First-principles data

At the PBEsol level, CFe6N2 (#162) (at 20 GPa) (remark: doubtful) shows a unit cell dimension a of 4.506 Å. According to r2SCAN, Co7Pd (P-6m2) (-0.5% biaxial strain in the (10-10) plane) has a DOS within ~0.2 eV of EF of 0.759 states/eV per atom, an electron spin polarization in an energy window around EF of -67.66 % and a largest local magnetic moment (spin contribution) of 1.881 Bohr magnetons. According to DD-PBE0, Hf3O8Ti (#221) has a calculated smallest direct gap of 2.947 eV. According to PBEsol, MoPt14V (#44) has an average volume per atom of 14.9 Å3/atom. According to OFR2, GaMnPt2 (#225) has a formation enthalpy of -0.51 eV per atom. According to MN15-L, CsCl-type CoSi (Pm-3m) (no spin) has a DOS within ~0.4 eV of EF of 0.859 states/eV per atom. At the HLE17 level, FNdS (#129) shows a net spin moment of 1.00 Bohr magnetons per atom. At the PET-OMat-S (machine-learned potential) level, Sc8Se3Si4Te (#166) shows a formation enthalpy of -1.10 eV per atom. At the PET-OMat-S (machine-learned potential) level, CHf2Zn (#194) shows a G_Hill of 70.08 GPa, a VRH Young's modulus of 176.2 GPa, an elastic constant C11 of 260.2 GPa, an elastic constant C12 of 78.63 GPa, an elastic constant C13 of 59.46 GPa and an elastic constant C33 of 189.3 GPa. According to HSEsol, Ag2CuNTe4 (#121) has a calculated band gap of 0.00 eV. According to r2SCAN, Zn3HgSe2Te2 (Amm2) has a me* of 0.08 mₑ. According to HSE06, Ag2SSe3SiZn (#8) (Cm order with 67% unlike pairs) has a unit cell dimension a of 7.738 Å, a b-axis length of 7.851 Å, a c lattice constant of 7.282 Å, a volumetric mass density of 5.108 g cm⁻³ and a nearest-neighbor distance averaged over all atoms of 2.331 Å. According to r2SCAN, CeCu2Pb2 (I4/mmm) (remark: doubtful: the cells may be in different spin or electronic states, so their differences needn't come from the stated change) has a DOS within ~0.2 eV of EF of 0.664 states/eV per atom. At the HSE06 level, Te4Ti2Zn (#12) shows a DOS within ~0.2 eV of EF of 0.560 states/eV per atom. According to rev-vdW-DF2, In3GaAs4 (Amm2) has a calculated band gap of 0.00 eV. Experimentally, In0.75Ga0.25As (alloy, F-43m) has a band gap of 0.57 eV (12 K, band-to-band photoluminescence peak). According to HSE06+D3(BJ), Al2Se3TeTl2 (#6) has a calculated band gap of 1.24 eV. At the PBEsol level, CoGa2O6 (Pnnm) (no spin) shows a calculated band gap of 0.00 eV. According to SevenNet-0+D3(BJ) (machine-learned potential), As2Ga2In5P5 (#44) has a B0 of 65 GPa. At the MS1 level, ReCo3 (P63/mmc) (remark: doubtful) shows a formation enthalpy of 0.02 eV per atom. According to r2SCAN, MnRuRhGe (F-43m) (-2% biaxial strain in the (001) plane) has a DOS within ~0.2 eV of EF of 0.524 states/eV per atom, a Fermi-surface average of vF of 2.823 10⁵ m/s, an electron spin polarization in an energy window around EF of 88.50 %, a largest local magnetic moment (spin contribution) of 3.546 Bohr magnetons, an elastic strain energy of 10.95 meV per atom and an average of the two in-plane principal stresses (tension taken as positive) of -6.351 GPa. According to HSE06, S3Se3SnTi2 (#156) (-1.5% uniaxial strain along [1-100]) has a calculated band gap of 0.00 eV. According to MS1, LiNdSe2 (#166) has a formation enthalpy of -1.78 eV per atom. At the r2SCAN level, Mn3Se4 (#176) (spins alternating (0001) planes) shows a net spin moment of 0.00 Bohr magnetons per atom. According to MACE-MPA-0 (machine-learned potential), Al6Ti5 (#65) (remark: without LO-TO splitting) has a highest phonon wavenumber at q = 0 (without LO–TO splitting) of 426 cm^-1. At the rev-vdW-DF2 level, PbBiTe3 (P21/m) shows an average volume per atom of 34.5 Å3/atom. At the PBEsol level, InIr7 (#225) shows an average volume per atom of 14.6 Å3/atom. At the optB88-vdW level, Ag3P (#221) shows a lowest optical phonon frequency at Γ (imaginary shown as negative) of -62.62 cm^-1. At the SevenNet-0 (machine-learned potential) level, BaCe4Y4 (I4/mmm) (remark: doubtful: it relaxed to a cell whose proportions differ from the given one's by over 8%) shows an elastic constant C11 of 38.82 GPa, an elastic constant C12 of 22.12 GPa, an elastic constant C13 of 25.33 GPa, an elastic constant C33 of 45.51 GPa and an elastic constant C44 of 4.67 GPa. According to r2SCAN, Se4SrY2 (#10) has a me* of 0.44 mₑ. According to HISS, Cl2H4K3Rb3 (#5) (remark: doubtful) has a directional harmonic mean hole mass ⟨1/mh*⟩⁻¹ of 2.549 mₑ. At the PBEsol level, AlAs3Ga4P2 (#44) (-2.4% biaxial strain in the (010) plane) shows a strong-absorption edge at α = 10 × 10⁴ cm⁻¹ of 2.222 eV, an optical reflectivity at a wavelength of 589 nm of 37.46 %, an index of refraction n for 589 nm light of 4.124, an index of refraction n for 193 nm light of 1.136 and an extinction coefficient κ (λ = 193 nm) of 2.756. At the HSE06 level, AsP3S8Se8Tl4 (#5) (remark: doubtful: it includes the strain energy of another functional's geometry) shows a formation enthalpy of -0.17 eV per atom.